{"formula": "Cr2Se2S", "sg": "No. 33", "case": "(0 0 1) surface plane", "xc": "r2SCAN+rVV10", "E_surf [J m⁻²]": 0.70}
{"formula": "yttrium ruthenium phosphide (YRu3P4)", "sg": "No. 14", "case": "NSP calculation", "xc": "r2SCAN+rVV10", "volume [Å³/atom]": 15.2}
{"formula": "Hg4Po3Te", "sg": "No. 6", "xc": "r2SCAN+rVV10", "volume [Å³/atom]": 33.4}
{"formula": "Th2TcCo3 intermetallic", "sg": "No. 12", "xc": "r2SCAN", "net magnetization [Bohr magnetons per atom]": 0.27}
{"formula": "scandium fluoride (ScF3)", "sg": "No. 62", "xc": "HSE06", "computed minimum direct band gap [eV]": 8.38}
{"formula": "Li5BO4", "sg": "No. 61", "case": "(0 1 0) surface plane", "xc": "r2SCAN", "E_surf [J m⁻²]": 0.73}
{"formula": "Re2Nb2Ba3K2O13", "sg": "No. 63", "xc": "r2SCAN", "maximum magnetic moment on an individual atom [μ_B]": 1.22, "magnetization [T]": 0.00, "energy of the lowest non-ferromagnetic order relative to the ferromagnetic state [meV per magnetic atom]": -193}
{"formula": "tin iridium oxide (SnIr2O7)", "sg": "No. 15", "xc": "HSE06+D3", "computed minimum direct band gap [eV]": 0.41, "density ρ [g/cm³]": 9.47}
{"formula": "lithium manganese gallium fluoride (LiMnGaF6)", "sg": "No. 150", "xc": "HSE06", "volume [Å³/atom]": 11.5}
{"formula": "Ru2VO5", "sg": "Pm", "xc": "r2SCAN+U", "density ρ [g/cm³]": 6.20, "energy relative to competing phases [meV/atom]": 260, "total DOS at the Fermi energy [per eV per atom]": 0.11}
{"formula": "copper ruthenium oxide (Cu2RuO4)", "sg": "No. 10", "xc": "r2SCAN", "volume [Å³/atom]": 10.7}
{"formula": "cattierite (CoS2)", "xc": "r2SCAN+rVV10", "maximum magnetic moment on an individual atom [μ_B]": 1.04, "magnetization [T]": 0.28, "absolute spin polarisation at the Fermi level [%]": 100, "energy of the lowest non-ferromagnetic order relative to the ferromagnetic state [meV per magnetic atom]": 73.2, "experiment": "ordered moment = 0.85 μB (for Co, neutron diffraction), saturation moment per atom = 0.31 μB"}
{"formula": "lanthanum cobalt germanide (LaCoGe)", "sg": "No. 109", "case": "(1 1 4) surface plane", "xc": "r2SCAN", "E_surf [J m⁻²]": 1.22}
{"formula": "C6Te2F12", "sg": "No. 14", "xc": "r2SCAN+rVV10", "enthalpy of formation [eV atom⁻¹]": -1.32}
{"formula": "NiAs-type MnSb", "sg": "No. 194", "case": "(20-21) surface plane", "xc": "r2SCAN", "work function φ [eV]": 4.36}
{"formula": "hafnium silicide (Hf2Si)", "sg": "No. 140", "xc": "HSE06", "computed energy band gap [eV]": 0.00}